## hafnium(IV) selenide, two-dimensional structure, double layer, interlayer rotation 180°, Se at the Hf top site
PBE+D3(BJ) results
calculated direct band gap: 1.374 eV

## VGeSe4 (space group P-3m1, trigonal), (1+1) SL
PBE+D3(BJ) results
atomic volume: 20.6 Å³/atom

## HfZrTi2Si2Ge2 (space group Pm), 2 + 2 superlattice
GGA-PBE results
mean density of states in a window of roughly ±0.4 eV centred on EF: 0.386 states/eV per atom

## cobalt metal (space group Fm-3m, cubic)
GGA-PBE results
mean density of states in a window of roughly ±0.4 eV centred on EF: 1.153 states/eV per atom
spin polarisation near the Fermi level: -68.08 %
largest atomic spin magnetic moment: 1.643 μB
isotropically averaged Drude plasma energy: 7.423 eV
directionally averaged resistivity–mean free path product: 4.570 10⁻¹⁶ Ω m²
measured: Co (P63/mmc): plasma energy = 3.97 eV (Drude fit by eye to infrared optical constants), product of resistivity and mean free path = 12.2 10⁻¹⁶ Ω m² (film, by Fuchs' model, Fuchs-Sondheimer fit of resistivity against thickness); Co (cubic close-packed (fcc), nanocrystalline, Fm-3m): ordered moment = 1.8 μB (film, 21.6 nm, for Co, 300 K, SQUID magnetometry)

## Al2Ga2P2AsSb (space group Cm), 2 + 2 superlattice
PET-OMAD-S (machine-learned potential) results
isotropic shear modulus μ (Hill approximation): 35.74 GPa
VRH-averaged elastic modulus E: 91.12 GPa
maximum phonon frequency at Γ (simulation cell): 415.6 cm⁻¹

## ZrTi2VGe4 (space group Pmmm, orthorhombic)
GGA-PBEsol results
mass density: 6.889 g cm⁻³
mean nearest-neighbour distance: 2.598 Å
a: 3.671 Å
lattice parameter b: 4.606 Å
unit-cell edge length c: 7.532 Å
average bond length from Ge to its 12 closest atoms: 2.850 Å

## gallium(III) antimonide, two-dimensional structure
DFT-LDA results
calculated E_gap: 0.00 eV

## WSTe, two-dimensional structure
PBE+D3(BJ) results
remark: doubtful
VBM depth below vacuum: 4.34 eV

## PdRh (space group P4/mmm), 1 + 1 superlattice
GGA-PBE results
ρλ along the c-axis: 3.930 10⁻¹⁶ Ω m²

## CdZnTe2 (space group P3m1, trigonal)
Stillinger-Weber (force field) results
atomic volume: 31.0 Å³/atom

## Pb5SnS6 (space group C2/m, monoclinic)
r²SCAN results
atomic volume: 26.3 Å³/atom

## Sc2TaVAl2As2 (space group Pm, monoclinic), (1+1) SL
SCAN results
remark: doubtful: it includes the strain energy of another functional's geometry
E_f: -0.46 eV per atom

## MoWS2Se2 (space group P-6m2), 1 + 1 superlattice
GFN1-xTB (tight binding) results
remark: doubtful: it relaxed to a cell whose proportions differ from the given one's by over 8%
C33: 90.27 GPa
C44: 12.03 GPa
maximum phonon frequency at Γ (simulation cell): 398.0 cm⁻¹
ν_VRH: 0.251

## LiBiTiSnO6 (space group R3), 1 + 1 superlattice
r²SCAN results
directionally averaged hole effective mass (harmonic mean): 1.463 m₀

## ZrSeTe (space group C2/m, monoclinic)
PBE+D3(BJ) results
E_f: -1.11 eV per atom

## SnPbSSe (space group P3m1, trigonal), (2+2) SL
PET-MAD-S 1.6 (machine-learned potential) results
E_f: -0.50 eV per atom